rhombohedral Ti₂GaN (R3̄m) | GGA-PBEsol | D(E) averaged from about 0.2 eV below to about 0.2 eV above EF 0.419 states/eV per atom | average vF 3.350 10⁵ m/s | VRH shear modulus G 103.3 GPa | Hill-averaged Young's modulus 257.2 GPa | stiffness matrix element C11 323.8 GPa | stiffness matrix element C12 81.31 GPa
triclinic V₂Al₂Zn (P1̄) | GGA-PBEsol | D(E) averaged from about 0.4 eV below to about 0.4 eV above EF 0.728 states/eV per atom | largest normal-mode wavenumber at the simulation cell's Brillouin-zone center 346.6 1/cm
orthorhombic Rb₂VCl₃F (Immm), +1.6% uniaxial strain along [001] | PBEsol+DMFT (remark: not the ground state) | maximum long-time d-shell magnetic moment in the paramagnetic phase 2.970 μB | maximum instantaneous local moment of a d shell 3.021 μB
tetragonal Mo₅NbRh₂ (P4̄m2) | r2SCAN-L | calculated Eg 0.00 eV
C38-type MnAlGe, at 20 GPa | HSE06 hybrid DFT (remark: without LO-TO splitting) | highest Γ-point phonon frequency 416 1/cm
tetragonal ZrNi₂Si₂ (I4/mmm) | HISS | D(E) averaged from about 0.2 eV below to about 0.2 eV above EF 0.318 states/eV per atom
tetragonal ZnSiP₂ (P4̄m2) | HSE06 hybrid DFT | calculated Eg 1.47 eV; vs experiment: ZnSiP2 (chalcopyrite, I-42d): band gap 2.1 eV (earlier experiments on single crystals)
tetragonal Pt₂CoIn (P4/mmm), on the lattice of Pt2AuIn | HSE06 hybrid DFT | net magnetic moment μ 0.53 Bohr magnetons per atom
tetragonal Ti₂AlSi (P4/mmm) | GGA-PBEsol | lowest zone-center optical phonon frequency (negative if imaginary) 259.9 1/cm
tetragonal GaAl₂PAs₂ (I4̄m2), +2% uniaxial strain along [001], other dimensions held | WC | calculated Eg 1.26 eV
tetragonal LaAuAl₅ (P4/mmm) | SCAN+rVV10 | D(E) averaged from about 0.2 eV below to about 0.2 eV above EF 0.275 states/eV per atom
hexagonal CaZnOTe (P6₃mc) | GGA-PBEsol | stiffness matrix element C13 29.56 GPa | stiffness matrix element C33 78.62 GPa | stiffness matrix element C44 21.82 GPa | Voigt-Reuss-Hill Poisson ratio ν_VRH 0.291 | polycrystalline longitudinal sound velocity 4.279 km/s | shear sound speed (polycrystalline) 2.325 km/s
scheelite-type SrMoO₄, +1.5% biaxial strain in the (001) plane | DFT-LDA | calculated Eg 3.68 eV
monoclinic Na₂HOCl (P2₁/m) | r2SCAN+D4 | largest normal-mode wavenumber at the simulation cell's Brillouin-zone center 3778 1/cm
Mg3CdZn4Te8 (P3m1) | GGA-PBEsol (remark: without LO-TO splitting) | highest Γ-point phonon frequency 289 1/cm
Ba2MnTeO6 (Fm-3m), +0.75% biaxial strain in the (001) plane | r2SCAN meta-GGA (remark: not the ground state) | net magnetic moment μ 0.50 Bohr magnetons per atom